Computed values

DFT (PBEsol) gives zirconium aluminum carbide (Zr2AlC) in R-3m an average volume per atom of 17 Å³ per atom.
DFT (PBEsol) predicts that hafnium palladium nickel germanide (HfPdNi2Ge2) in P4mm has an average volume per atom of 14 Å³ per atom.
Measurements on K2AlF5 (P4/mmm) find a volume of 16.45 Å³/atom (diffraction). sX-LDA predicts that K2AlF5 (dipotassium pentafluoroaluminate) in P4/mmm has an average volume per atom of 15 Å³ per atom.
SCAN predicts that GaBP2 in P3m1 has an average volume per atom of 16 Å³ per atom.
hybrid DFT (HSE06) predicts that TiSiC2 in P3m1 (under uniaxial strain of -2% in the [0001] direction) has an average volume per atom of 11 Å³ per atom.
As measured, unstrained ZnO (P63mc) has a volume of 11.90 Å³/atom (293 K, diffraction). rigid-ion Morse (force field) gives wurtzite ZnO in P63mc (+1% uniaxial strain along [1-100]) an average volume per atom of 12 Å³ per atom.
In experiments on ThO2 (Fm-3m) at ambient pressure, the volume is 14.57 Å³/atom (diffraction). DFT (r2SCAN) gives ThO2 (thorium(IV) oxide) in Fm-3m (P = 9 GPa) an average volume per atom of 14 Å³ per atom.
vdW-DF3-opt1 predicts that BaGa2Se2Te2 in Cccm has an average volume per atom of 31 Å³ per atom.
DFT (PBEsol) gives Sr2Zn3 intermetallic in P-3m1 an average volume per atom of 29 Å³ per atom.
PET-MAD-S 1.6+D3(BJ) (machine-learned potential) gives BaSiCl6 in Fm-3m an average volume per atom of 36 Å³ per atom.
DFT (r2SCAN) predicts that FeNi5 intermetallic in P2/m has an average volume per atom of 11 Å³ per atom.
SevenNet-l3i5 (machine-learned potential) gives strontium bismuth sulfide (SrBi2S6) in P-31m (under uniaxial strain of -1% in the [1-100] direction) an average volume per atom of 28 Å³ per atom.